Calculated properties

Mg9V10O24 (space group P-1)
functional: r2SCAN+U
average volume per atom: 10.6 A^3/atom

monoclinic barium bismuthate (space group C2/m)
functional: r2SCAN+rVV10
average volume per atom: 16.4 A^3/atom
lab value: volume = 16.42 Å³/atom (diffraction)

FeNb2O6 (space group Pbcn)
functional: r2SCAN meta-GGA
average volume per atom: 11.4 A^3/atom
lab value: volume = 11.47 Å³/atom (diffraction)

NaInSe2 (space group R-3m)
functional: r2SCAN meta-GGA
average volume per atom: 24.0 A^3/atom
lab value: volume = 23.79 Å³/atom (diffraction)

Tb3Co2Ge7 (space group Cmmm)
functional: r2SCAN meta-GGA
average volume per atom: 18.1 A^3/atom

HgBeS2 (space group I-42d)
functional: HSE06 hybrid DFT
average volume per atom: 19.1 A^3/atom

MgNiAl3 (space group P4/mmm)
functional: r2SCAN meta-GGA
average volume per atom: 15.2 A^3/atom

La4NCl5 (space group C2/m)
functional: vdW-DF3-opt2
average volume per atom: 26.1 A^3/atom

As2OS2 (space group P4/nmm)
functional: vdW-DF-cx
average volume per atom: 16.5 A^3/atom

PbMnO(BO3) (space group Pnma)
functional: r2SCAN meta-GGA
average volume per atom: 12.4 A^3/atom
lab value: volume = 12.30 Å³/atom (299 K, diffraction)

Hg2ZnTe3 (space group Cc)
functional: HSE06 hybrid DFT
average volume per atom: 33.0 A^3/atom

Ag2MgSiTe4 (space group I-42m)
functional: r2SCAN+rVV10
average volume per atom: 30.8 A^3/atom

LiNbO3-type FeInO3 (space group R3c)
functional: r2SCAN meta-GGA
average volume per atom: 11.3 A^3/atom
lab value: FeInO3 (P63/mmc): volume = 11.67 Å³/atom (296 K, diffraction)

Dy5Se7 (space group C2/m)
functional: r2SCAN meta-GGA
average volume per atom: 25.8 A^3/atom

ilmenite-type lithium metaarsenate
functional: HSE06 hybrid DFT
average volume per atom: 9.5 A^3/atom
lab value: volume = 9.48 Å³/atom (diffraction)

Lu2MnTiO6 (space group P21/c)
functional: r2SCAN+U
average volume per atom: 11.4 A^3/atom

CsErZnTe3 (space group Cmcm)
functional: HSEsol
average volume per atom: 34.9 A^3/atom
lab value: volume = 35.01 Å³/atom (153 K, diffraction)

MgZnO2 (space group Pna21)
functional: HSE06 hybrid DFT
average volume per atom: 11.9 A^3/atom

Hf5Sn2 (space group Cmcm)
functional: r2SCAN+rVV10
average volume per atom: 22.1 A^3/atom

Heusler Ni2MnSn (space group Fm-3m)
functional: r2SCAN meta-GGA
average volume per atom: 13.7 A^3/atom
lab value: volume = 13.91 Å³/atom (diffraction)

K2CdIn7 (space group P-4m2)
functional: r2SCAN meta-GGA
average volume per atom: 29.5 A^3/atom

Cu4HfTe4 (space group I-42m)
functional: r2SCAN meta-GGA
average volume per atom: 24.7 A^3/atom

GeSiO4 (space group I-4)
functional: r2SCAN meta-GGA
average volume per atom: 15.3 A^3/atom

Pr2SiO4(CN2) (space group P-1)
functional: r2SCAN+rVV10
average volume per atom: 13.4 A^3/atom

crichtonite-type BaMn3Ti18O38
functional: r2SCAN+U
average volume per atom: 11.0 A^3/atom
lab value: volume = 10.95 Å³/atom (diffraction)

wurtzite gallium antimonide (space group P6_3mc)
functional: HSEsol
average volume per atom: 28.0 A^3/atom

ordered CdTe0.5S0.5 (space group I-42d)
functional: r2SCAN+rVV10
average volume per atom: 29.4 A^3/atom

chalcopyrite cadmium silicon arsenide (space group I-42d)
functional: r2SCAN+rVV10
average volume per atom: 23.6 A^3/atom

Y3RuI3 (space group P21/m)
functional: r2SCAN meta-GGA
average volume per atom: 32.6 A^3/atom

LaCoN3 (space group C2/m)
functional: r2SCAN meta-GGA
average volume per atom: 15.7 A^3/atom

Fe2Rh5Si (space group P4/mmm)
functional: r2SCAN meta-GGA
average volume per atom: 13.3 A^3/atom

NaGe2N3 (space group Cmc2_1)
functional: r2SCAN+rVV10
average volume per atom: 12.1 A^3/atom